PET-MAD-S 1.6 (machine-learned potential) run on Hf3WSi2 in C2 finished: mean atomic volume = 17.2 Å³/atom
PBEsol run on Th2N2Se in I4/mmm finished: calculated smallest valence-to-conduction band gap at the same k-point = 1.751 eV
PBEsol run on In3GaTe4, 2D slab (remark: doubtful) finished: CBM depth below vacuum = 4.01 eV
MACE-MPA-0 (machine-learned potential) run on α-LiGaO2 in R-3m finished: mean atomic volume = 9.1 Å³/atom; vs measured: LiGaO2 (Pna21): volume = 10.75 Å³/atom (diffraction)
MACE-MPA-0 (machine-learned potential) run on Sn2SiGeO8 in Pmmn finished: incompressibility = 192 GPa
LDA run on GeHf2N4 in P21/m finished: ρ = 8.097 g cm⁻³, nearest-neighbor distance averaged over all atoms = 1.933 angstrom, a-axis length = 7.865 angstrom, b = 3.329 angstrom, unit-cell parameter c = 8.543 angstrom, angle β between the conventional lattice vectors a and c = 117.1 degrees
PBE run on AgIn2 in C2/m finished: density of states within about 0.2 eV of the Fermi energy = 0.312 states/eV per atom, average vF = 10.56 10⁵ m/s
PET-OMat-S (machine-learned potential) run on MgB2ZrO6 in R-3 finished: mean atomic volume = 10.2 Å³/atom
PBEsol run on Ti6Ni16Ge7 in Fm-3m, +3.6% biaxial strain in the (110) plane, other dimensions held finished: nearest-neighbor distance averaged over all atoms = 2.421 angstrom, shortest Ti nearest-neighbour distance = 2.668 angstrom, maximum distance from Ti to its first-shell neighbors = 3.456 angstrom
rev-vdW-DF2 run on BaSn3O4 in Cm finished: calculated VBM–CBM gap = 0.82 eV
HSEsol run on GeSiN2O in P21, +0.75% biaxial strain in the (100) plane finished: calculated VBM–CBM gap = 5.07 eV
PBE+D3(BJ) run on CrI2 in P2_1, ε_[100] = -1%, uniaxial finished: highest spin moment of any atom = 3.381 μB, E_strain = 0.633 meV atom⁻¹, axial stress under uniaxial loading (tensile positive) = -0.581 GPa; vs measured: unstrained CrI2 (Cmc21): ordered moment = 2.95 μB (for Cr, 8 K, time-of-flight neutron powder diffraction)
PBE run on MgNiCr4O8 in F-43m, (111) in-plane biaxial strain of +3.6%, no out-of-plane cell relaxation (remark: doubtful) finished: density of states within about 0.4 eV of the Fermi energy = 0.536 states/eV per atom, near-EF spin polarization = 11.90 %
r2SCAN run on NiBr2 in R-3m (remark: doubtful) finished: me* = 1.40 m₀
PBE run on InLi7O4 in C2/m finished: average distance from the Li site to its 2 nearest neighbors = 1.840 angstrom
PBE0@PBE run on beta-Si3N4 in P6_3/m, +0.75% isotropic strain within the (11-20) plane finished: calculated smallest valence-to-conduction band gap at the same k-point = 6.638 eV; vs measured: unstrained Si3N4 (γ, spinel, Fd-3m): band gap = 5.05 eV (direct)